DFT (PBE) run on K2O6OsSr [P21/c, no. 14] finished: mean atomic volume = 16.1 Å³/atom
HSEsol run on CuRbS2Zn [I-4m2, no. 119] finished: mean atomic volume = 20.5 Å³/atom
DFT (r2SCAN) run on Rh4Sn4Ti3 [R-3m, no. 166] finished: mean atomic volume = 18.8 Å³/atom
DFT (r2SCAN) run on Mg3CdZnTe5 [R3m] finished: mean atomic volume = 33.0 Å³/atom
DFT (r2SCAN) run on CrCsN2Na [C2/m, no. 12] finished: mean atomic volume = 18.4 Å³/atom
DFT (PBE) run on Cu2Li5Sc [P4/mmm, no. 123] finished: mean atomic volume = 17.3 Å³/atom
r²SCAN+U run on Ca2CoO6Os [P21/c, no. 14] finished: mean atomic volume = 11.5 Å³/atom
r²SCAN+rVV10 run on I8ThZr [I-4, no. 82] finished: mean atomic volume = 37.2 Å³/atom
DFT (r2SCAN) run on Cu4Hg2Na2S5 [Fmm2, no. 42] finished: mean atomic volume = 20.2 Å³/atom
DFT (r2SCAN) run on AuCl [I41/amd, no. 141] finished: mean atomic volume = 25.9 Å³/atom
DFT (r2SCAN) run on BiCa2IrO6 [R-3, no. 148] finished: mean atomic volume = 13.5 Å³/atom
r²SCAN+rVV10 run on Cl2CsI [Pnnm, no. 58] finished: mean atomic volume = 37.2 Å³/atom [experimental value: Cl2CsI (R-3m): volume 35.27 Å³/atom (diffraction)]
hybrid DFT (HSE06) run on BiNbO6Ra2 [R-3, no. 148] finished: mean atomic volume = 16.2 Å³/atom
DFT (r2SCAN) run on FeOCl-type BrNTi finished: mean atomic volume = 19.0 Å³/atom [experimental value: volume 18.26 Å³/atom (diffraction)]
DFT (r2SCAN) run on Ca15P3Sc2 [R-3m, no. 166] finished: mean atomic volume = 36.6 Å³/atom
r²SCAN+rVV10 run on NaNdSe2 [R-3m, no. 166] finished: mean atomic volume = 26.9 Å³/atom
DFT (r2SCAN) run on NbS2Ta [P-6m2, no. 187] finished: mean atomic volume = 15.5 Å³/atom
r²SCAN+U run on NaMnVO4 [P-3] finished: mean atomic volume = 13.8 Å³/atom [experimental value: NaMnVO4 (Pnma): volume 12.49 Å³/atom (293 K, diffraction)]
DFT (PBE) run on B2Ir2Y [Fddd, no. 70] finished: mean atomic volume = 14.7 Å³/atom [experimental value: volume 14.40 Å³/atom (diffraction)]
r²SCAN+rVV10 run on ClOTi2 [P-3m1, no. 164] finished: mean atomic volume = 14.2 Å³/atom
DFT (r2SCAN) run on Cr2KNaTe4 [Imma, no. 74] finished: mean atomic volume = 27.6 Å³/atom
PBE+U run on CrF6K2Mg [P4/mmm, no. 123] finished: mean atomic volume = 14.4 Å³/atom
DFT (r2SCAN) run on As3CdLa4Pt2 [P3m1, no. 156] finished: mean atomic volume = 26.4 Å³/atom
DFT (r2SCAN) run on CdIn2Mg [C2/m, no. 12] finished: mean atomic volume = 23.3 Å³/atom
r²SCAN+rVV10 run on KS6Sn2Tl [P1, no. 1] finished: mean atomic volume = 27.6 Å³/atom
DFT (r2SCAN) run on Mn3Ni2O8 [R3m, no. 160] finished: mean atomic volume = 10.5 Å³/atom
r²SCAN+rVV10 run on InScTe2 [R-3m, no. 166] finished: mean atomic volume = 30.1 Å³/atom
DFT (r2SCAN) run on LiPb6Pr [Fm-3m, no. 225] finished: mean atomic volume = 29.1 Å³/atom
r²SCAN+rVV10 run on Pt2S3Tl [R-3m, no. 166] finished: mean atomic volume = 21.8 Å³/atom
DFT (r2SCAN) run on Ba2CuO4Pd [P21/m, no. 11] finished: mean atomic volume = 16.9 Å³/atom
r²SCAN+U run on CoIr3O14Pr4 [R-3m, no. 166] finished: mean atomic volume = 13.0 Å³/atom
DFT (r2SCAN) run on Cd4KTl [Cmmm, no. 65] finished: mean atomic volume = 27.7 Å³/atom